Calculated properties

Task: estimate the rMS-RPBEl result for Au2Cu7 (P-31m).
Answer: DOS within ~0.2 eV of EF 0.279 states/eV per atom

Q: What does SCAN+rVV10 give for Cr6FePd5 (Immm) (remark: doubtful: it includes the strain energy of another functional's geometry)?
A: The formation energy is 0.30 eV atom⁻¹.

Task: estimate the PET-OMAD-S (machine-learned potential) result for CsNbTe4Tl2 (I-42m).
Answer: B0 16 GPa

Q: What does SevenNet-l3i5 (machine-learned potential) give for Cd3Dy (I4/mmm) ([110] axis strained uniaxially by -2.4%) (remark: doubtful)?
A: The E_strain is 0.539 meV per atom and the axial stress under uniaxial loading (tensile positive) is -0.333 GPa.

Task: estimate the MS2 result for Nb4O5 (P42/nmc) ((100) plane strained biaxially by -1.2%).
Answer: calculated bandgap energy 0.00 eV

Task: estimate the SCAN result for VMo2TaSe8 (P3m1).
Answer: net magnetic moment μ 0.14 μB per atom

Q: What does r2SCAN+D3(BJ) give for C3I3Sb3 (R-3c) (P = 3 GPa)?
A: The average electron effective mass is 0.57 m₀.

Q: What does PET-OMat-S (machine-learned potential) give for Al3As2Ga5P6 (Cm)?
A: The B0 is 74 GPa.

Q: What does DFT (PBEsol) give for LiNi5 (R32) (spin polarization neglected)?
A: The cell volume per atom is 10.3 Å³ per atom.

Q: What does MS0 give for CeI2O (R3m)?
A: The calculated bandgap energy is 0.34 eV.

Q: What does MS2 give for silicon carbide (P-4m2) ((001) plane strained biaxially by +1%)?
A: The cell volume per atom is 10.7 Å³ per atom.
When unstrained SiC (R3m) is measured, the volume is 10.36 Å³/atom (diffraction).

Task: estimate the LAK result for NbAu (P4/mmm).
Answer: DOS within ~0.2 eV of EF 0.730 states/eV per atom and mean magnitude of the group velocity on the Fermi surface 5.735 10⁵ m/s